With PBEsol, we obtain for a (100) film of FeRh2Ge (about 8 Å thick (on the ordered crystal's own axes)) a lattice constant a of 3.951 angstrom, a length of lattice vector b of 6.748 angstrom, a mean nearest-neighbour (NN) spacing of 2.553 angstrom and a vertical height h between the lowest and highest atoms of 6.056 angstrom.

Calculations on In4 S1 Se3 in No. 160 with r2SCAN+D3(BJ) yield a lattice constant a of 3.985 angstrom and a cell length c of 50.13 angstrom.

Calculations on Cd substituting for Hg (site 2 of 2) in MgHg2ZnS4 in P3m1 (12.5% Cd) with HSE06 yield a lattice constant a of 4.053 angstrom, a cell length c of 13.26 angstrom, a mean distance between the dopant and its 4 nearest neighbours of 2.524 angstrom and a relative change in volume per atom of -0.125 %.

With r2SCAN, we obtain for RhPdAgIn in F-43m a lattice constant a of 6.386 angstrom.

Calculations on S1 Sb2 Se2 in No. 160 with r2SCAN+D3(BJ) yield a lattice constant a of 3.979 angstrom and a cell length c of 28.57 angstrom.

Calculations on Ag2In9Pb in Cm (close pair) with r2SCAN yield a lattice constant a of 10.06 angstrom, a length of lattice vector b of 10.21 angstrom, a cell length c of 11.88 angstrom and a minimum Pb–Pb separation of 3.194 angstrom.

With r2SCAN, we obtain for Al3 In4 Sb7 in No. 44 a lattice constant a of 4.517 angstrom, a length of lattice vector b of 31.60 angstrom and a cell length c of 6.386 angstrom.

With r2SCAN, we obtain for bismuth replacing cadmium (site 4 of 4) in Cd6 Se1 Te5 in No. 146 (1/12 substitution) a lattice constant a of 8.038 angstrom, a cell length c of 22.65 angstrom, a mean distance between the dopant and its 4 nearest neighbours of 3.069 angstrom and a relative change in volume per atom of 2.851 %.

With r2SCAN, we obtain for silicon replacing arsenic (site 2 of 3) in As5 In6 N1 in No. 8 (1/15 substitution) a lattice constant a of 7.173 angstrom, a length of lattice vector b of 12.59 angstrom, a cell length c of 7.239 angstrom, a mean distance between the dopant and its 4 nearest neighbours of 2.584 angstrom and a relative change in volume per atom of -0.131 %.

With r2SCAN, we obtain for gold replacing cobalt in Co1 Ir1 Ti2 in No. 166 (1/8 substitution) a lattice constant a of 4.341 angstrom, a cell length c of 10.64 angstrom, a mean distance between the dopant and its 8 nearest neighbours of 2.728 angstrom and a relative change in volume per atom of 1.586 %.

With r2SCAN, we obtain for Sc3SiSe2 in Immm a lattice constant a of 3.860 angstrom, a length of lattice vector b of 5.443 angstrom and a cell length c of 11.71 angstrom.

Calculations on In3 Se8 Sn3 in No. 166 with r2SCAN yield a lattice constant a of 8.142 angstrom and a cell length c of 21.11 angstrom.

Calculations on Ag3 Cu2 in No. 129 with r2SCAN yield a lattice constant a of 2.867 angstrom, a cell length c of 18.18 angstrom, a theoretical density of 10.01 g/cm³, a mean nearest-neighbour (NN) spacing of 2.670 angstrom and a minimum interatomic distance of 2.461 angstrom.

With r2SCAN, we obtain for Al4 Hg1 Sb4 Te1 in No. 8 a lattice constant a of 7.628 angstrom, a length of lattice vector b of 4.419 angstrom, a cell length c of 18.30 angstrom, a theoretical density of 5.016 g/cm³, a mean nearest-neighbour (NN) spacing of 2.674 angstrom and a mean Al–neighbor distance (4 nearest neighbors) of 2.683 angstrom.

Calculations on Pt3 S5 Se5 Ti2 in No. 156 with r2SCAN+D3(BJ) yield a lattice constant a of 3.573 angstrom and a cell length c of 27.67 angstrom.

With HSE06, we obtain for Li2B2S5 in Cmcm a lattice constant a of 15.91 angstrom, a length of lattice vector b of 6.553 angstrom and a cell length c of 6.943 angstrom. Experimentally, it has a = 15.864, b = 6.433, c = 6.862 Å (diffraction, on the paper's own axes).

Calculations on Bi2 Se1 Te2 in No. 11 with HSE06 yield a lattice constant a of 6.425 angstrom, a length of lattice vector b of 4.358 angstrom, a cell length c of 12.24 angstrom, a theoretical density of 7.417 g/cm³, a mean nearest-neighbour (NN) spacing of 2.887 angstrom and a β (conventional cell) of 100.8 °. Measurements on Bi2 Se1 Te2 (kawazulite, R-3m) find a density of 7.5 g/cm³.

Calculations on antimony replacing tellurium (site 5 of 7) in Hg3 Mg2 Te7 Zn2 in No. 8 (7.14% Sb doping) with r2SCAN yield a lattice constant a of 19.86 angstrom, a length of lattice vector b of 4.482 angstrom, a cell length c of 11.12 angstrom, a mean distance between the dopant and its 4 nearest neighbours of 2.712 angstrom and a relative change in volume per atom of -0.228 %.

With r2SCAN, we obtain for platinum replacing palladium in CsCl-type PdIn (1/16 substitution) a lattice constant a of 3.274 angstrom, a mean distance between the dopant and its 8 nearest neighbours of 2.831 angstrom and a relative change in volume per atom of 0.086 %.

Calculations on magnesium replacing scandium in Pt2 Rh1 Sc1 in No. 123 (1/8 substitution) with r2SCAN yield a lattice constant a of 3.921 angstrom, a cell length c of 3.987 angstrom, a mean distance between the dopant and its 12 nearest neighbours of 2.776 angstrom and a relative change in volume per atom of -0.449 %.

Calculations on cadmium replacing gallium in Ca3 Ga1 Mg2 in No. 12 (1/6 substitution) with r2SCAN yield a lattice constant a of 5.397 angstrom, a length of lattice vector b of 16.28 angstrom, a cell length c of 7.851 angstrom, a mean distance between the dopant and its 14 nearest neighbours of 3.553 angstrom and a relative change in volume per atom of 0.876 %.

With r2SCAN, we obtain for nickel replacing iron (site 4 of 5) in B4 Co3 Fe5 in No. 8 (1/15 substitution) a lattice constant a of 7.132 angstrom, a length of lattice vector b of 4.181 angstrom, a cell length c of 7.163 angstrom, a mean distance between the dopant and its 15 nearest neighbours of 2.481 angstrom and a relative change in volume per atom of -0.247 %.

Calculations on Ag1 In1 S4 Sb1 in No. 74 with r2SCAN yield a lattice constant a of 7.622 angstrom, a length of lattice vector b of 7.694 angstrom, a cell length c of 11.08 angstrom, a theoretical density of 4.833 g/cm³, a mean nearest-neighbour (NN) spacing of 2.541 angstrom and a mean Ag–neighbor distance (4 nearest neighbors) of 2.506 angstrom.

Calculations on bromine replacing sulfur (next to 1 Cr, 2 Ga and 1 Mg) in Cr1 Ga1 Mg1 S4 in No. 74 (1/16 substitution) with r2SCAN yield a lattice constant a of 7.322 angstrom, a length of lattice vector b of 7.286 angstrom, a cell length c of 10.26 angstrom, a mean distance between the dopant and its 4 nearest neighbours of 2.738 angstrom and a relative change in volume per atom of 1.986 %.

Calculations on Bi1 Cr1 F6 in No. 148 with PBEsol yield a lattice constant a of 5.408 angstrom and a cell length c of 14.45 angstrom.

Calculations on indium replacing zinc (next to 4 Ag, 2 Al and 6 Zn) in Ag2 Al1 Zn5 in No. 139 (1/20 substitution) with r2SCAN yield a lattice constant a of 5.590 angstrom, a cell length c of 7.983 angstrom, a mean distance between the dopant and its 12 nearest neighbours of 2.895 angstrom and a relative change in volume per atom of 2.860 %.

Calculations on At4 Hf1 in No. 2 with r2SCAN+D3(BJ) yield a lattice constant a of 7.293 angstrom, a length of lattice vector b of 8.221 angstrom and a cell length c of 8.223 angstrom.

Calculations on Y2IrNi in Fm-3m with r2SCAN yield a lattice constant a of 6.791 angstrom.

With r2SCAN, we obtain for silicon replacing nitrogen (site 1 of 3) in Al1 Ga3 N3 P1 in No. 6 (1/12 substitution) a lattice constant a of 5.578 angstrom, a length of lattice vector b of 3.377 angstrom, a cell length c of 5.793 angstrom, a mean distance between the dopant and its 4 nearest neighbours of 2.305 angstrom and a relative change in volume per atom of 4.348 %.

Calculations on In substituting for Al in Sr2PdZnAl6 in R-3 (1 in 24) with r2SCAN yield a lattice constant a of 6.633 angstrom, a cell length c of 17.36 angstrom, a mean distance between the dopant and its 7 nearest neighbours of 2.831 angstrom and a relative change in volume per atom of 0.982 %.

With PBEsol, we obtain for platinum replacing yttrium in AlB2-type yttrium diboride in No. 191 (1/18 substitution) a lattice constant a of 3.247 angstrom, a cell length c of 3.814 angstrom, a mean distance between the dopant and its 12 nearest neighbours of 2.681 angstrom and a relative change in volume per atom of -1.899 %.

Calculations on Li substituting for Cd in Cd2SnO4 in Pbam (1 in 8) with r2SCAN yield a lattice constant a of 5.547 angstrom, a length of lattice vector b of 9.897 angstrom, a cell length c of 3.182 angstrom, a mean distance between the dopant and its 6 nearest neighbours of 2.312 angstrom and a relative change in volume per atom of -1.653 %.